First-principles data

Task: estimate the revTPSS result for La6LuO12Y in R-3 (remark: doubtful: it includes the strain energy of another functional's geometry).
Answer: ΔE_mix vs. R-3 La3YO6 and R-3 La3LuO6 5.587 meV/atom

Task: estimate the PBEsol result for substitutional Ta on the Ti site (site 3 of 4) in C2SiTi in P3m1 (sublattice concentration 1/12).
Answer: calculated maximum gap around the Fermi energy 0.508 eV and calculated occupied-unoccupied gap 0.000 eV

Task: estimate the HSE06@PBE result for SnSi3Ge4 in P-43m.
Answer: calculated maximum gap around the Fermi energy 0.785 eV and calculated occupied-unoccupied gap 0.785 eV

Q: What does r2SCAN give for KRbSr2Cl6 in Cmmm (remark: doubtful)?
A: The harmonic mean of the directional hole effective masses is 2.065 m0.

Q: What does optB88-vdW give for neutral antisite S on the Se sublattice in HfS5SeSn2 in P3m1 (36 atoms per supercell, pure elements as reference) (remark: doubtful: it includes the strain energy of another functional's geometry)?
A: The defect formation energy is -0.4 eV.

Q: What does PBE give for HfO8Ti3 in I-42m (remark: doubtful: it includes the strain energy of another functional's geometry)?
A: The ΔE_mix vs. P42/nmc HfO2 and P42/nmc TiO2 is -11.33 meV/atom.

Task: estimate the PBE result for As substituting for O in rutile GeO2 in P42/mnm (1 in 16).
Answer: cell spin magnetic moment 1 μB and highest spin magnetic moment among all atomic sites 0.293 μB

Task: estimate the PBEsol result for a neutral Zn vacancy (next to 4 S) in MgZn3S3Se in R3m (32-atom cell).
Answer: mean radial displacement of the defect's first coordination shell (positive outward) -0.009 Å and maximum change in position of a host atom 0.134 Å

Task: estimate the PBE result for a neutral Ge vacancy (site 4 of 4) in Ge4SSe2Te in R3m (32-atom cell, from the pure elements).
Answer: defect formation energy 0.6 eV

Task: estimate the HSE06@PBE result for a sheet of gamma-GaSe in R3m (1 layer).
Answer: calculated VBM–CBM gap 2.9 eV
When GaSe (R3m) is measured, the band gap is 3.5 eV (film, doped, 1 layer, 77 K, Scanning tunnelling spectroscopy).

Task: estimate the PBEsol result for the Mo2NbW2(010) surface in Fmm2 (6.7 Å thick layer).
Answer: workfunction 4.8 eV

Task: estimate the PBEsol result for the Nb3Te4(0001) surface in P63/m (7.2 Å thick layer).
Answer: calculated VBM–CBM gap 0.0 eV
As measured, bulk Nb3Te4 (Nb3Te4 type, P63/m) has a band gap of 0 eV (a metal, no gap).